{"compound": "Cd2Hg2SSeTe2", "space_group": "Pmm2", "method": "Stillinger-Weber (force field)", "remark": "without LO-TO splitting", "top zone-centre optical mode [1/cm]": 336}
{"compound": "Ca2H3NO6", "space_group": "P-62m", "method": "PBEsol+D3(BJ)-ATM", "mean clamped-ion dielectric constant": 3.022, "polarization-averaged long-wavelength refractive index": 1.738, "optical anisotropy Δn (ne − no)": -0.105}
{"compound": "In2GaTe2Se", "space_group": "Immm", "system": "+3% uniaxial strain along [010], other dimensions held", "method": "r2SCAN meta-GGA", "average nearest-neighbour interatomic distance [Å]": 2.926, "shortest bond length from Ga to its first coordination sphere [Å]": 2.953, "largest Ga–ligand distance in the first coordination shell [Å]": 3.146}
{"compound": "WMo", "space_group": "Cmmm", "system": "-1% biaxial strain in the (100) plane", "method": "RPBE", "density of states within about 0.2 eV of the Fermi energy [states/eV per atom]": 0.531}
{"compound": "PbMo3C2Ge2", "space_group": "Cmm2", "method": "DFT (PBE)", "density of states within about 0.2 eV of the Fermi energy [states/eV per atom]": 0.683}
{"compound": "ordered Zr0.25Hf0.75Si2", "space_group": "C222", "method": "SevenNet-l3i5 (machine-learned potential)", "bulk modulus B [GPa]": 115}
{"compound": "plumbous fluoride (PbF2)", "space_group": "Fm-3m", "system": "-1.5% biaxial strain in the (111) plane", "method": "DFT-LDA", "calculated band gap [eV]": 4.12, "experimental value": "unstrained PbF2 (Fm-3m): band gap 5.84 eV (298 K, reflectance)"}
{"compound": "MoNbTi2O8", "space_group": "C2/m", "system": "-3% biaxial strain in the (010) plane, other dimensions held", "method": "SevenNet-0 (machine-learned potential)", "strain energy [meV/atom]": 28.66, "mean biaxial stress (tension positive) [GPa]": -13.41}
{"compound": "SrZnSi3", "space_group": "I4mm", "method": "r2SCAN meta-GGA", "V/N [Å^3/atom]": 19.3}
{"compound": "Zn2NBr", "system": "nanosheet, -1% biaxial strain in its plane", "method": "DFT-LDA", "lowest optical phonon frequency at Γ (imaginary shown as negative) [1/cm]": 74.46}
{"compound": "OsPb", "space_group": "P213", "method": "DFT (PBEsol)", "V/N [Å^3/atom]": 18.6}
{"compound": "Ge4SSe2Te", "space_group": "Pm", "system": "+2% biaxial strain in the (001) plane, other dimensions held", "method": "rev-vdW-DF2", "calculated band gap [eV]": 0.76}
{"compound": "ordered W0.5Mo0.5N", "space_group": "P-3m1", "method": "DFT-LDA", "density of states within about 0.2 eV of the Fermi energy [states/eV per atom]": 0.431, "average electron speed at the Fermi level [10⁵ m/s]": 7.460}
{"compound": "zinc monoxide (ZnO)", "system": "+1.8% shear strain between [0001] and [11-20]", "method": "DFT (PBEsol)", "calculated band gap [eV]": 0.69, "experimental value": "unstrained ZnO (P63mc): band gap 3.3 eV (298 K)"}
{"compound": "MoVC2", "space_group": "Pmma", "method": "PET-MAD-S 1.6 (machine-learned potential)", "remark": "without LO-TO splitting", "top zone-centre optical mode [1/cm]": 657}
{"compound": "CrWB2", "space_group": "Amm2", "system": "+2.4% biaxial strain in the (100) plane", "method": "PET-OMat-S (machine-learned potential)", "strain energy [meV/atom]": 17.79, "mean biaxial stress (tension positive) [GPa]": 12.34}
{"compound": "CdPd", "space_group": "Pm-3m", "method": "SevenNet-l3i5 (machine-learned potential)", "formation energy [eV/atom]": -0.40}
{"compound": "LaTiO2Te", "space_group": "P4/mmm", "method": "r2SCAN meta-GGA", "density of states within about 0.2 eV of the Fermi energy [states/eV per atom]": 0.427}
{"compound": "Ca2ScTaO6", "space_group": "Pmm2", "method": "DFT (PBE)", "bulk modulus B [GPa]": 106}
{"compound": "TiVGe4", "space_group": "F222", "system": "-1.6% uniaxial strain along [100]", "method": "DFT (PBE)", "lattice constant a [Å]": 4.904, "cell length b [Å]": 8.558, "c lattice constant [Å]": 8.772, "crystallographic density Dx [g/cm^3]": 7.024, "average nearest-neighbour interatomic distance [Å]": 2.611, "shortest bond length from Ti to its first coordination sphere [Å]": 2.611}
{"compound": "HfZrTiN3", "space_group": "P3m1", "method": "DFT-LDA", "remark": "doubtful: it includes the strain energy of another functional's geometry", "formation energy [eV/atom]": -2.11}
{"compound": "HgPNI2", "space_group": "Amm2", "method": "rev-vdW-DF2", "V/N [Å^3/atom]": 31.5}
{"compound": "lutetium orthotantalate (LuTaO4)", "space_group": "Pc", "method": "SevenNet-0 (machine-learned potential)", "V/N [Å^3/atom]": 12.3, "experimental value": "LuTaO4 (P2/c): volume 11.92 Å³/atom (diffraction)"}
{"compound": "ZrTa3Si4C8", "space_group": "I-4m2", "method": "DFT (PBEsol)", "density of states within about 0.4 eV of the Fermi energy [states/eV per atom]": 0.422}